{"compound": "cubic ZrOS", "method": "GGA-PBE", "atomic volume [Å³/atom]": 15.8, "expt.": "volume = 15.40 Å³/atom (diffraction)"}
{"compound": "Na2SrGeS4", "space_group": "I-42m", "system": "-1.5% strain applied along the [001] axis", "method": "r²SCAN", "atomic volume [Å³/atom]": 23.8, "expt.": "unstrained Na2SrGeS4 (R3c): volume = 23.15 Å³/atom (296 K, diffraction)"}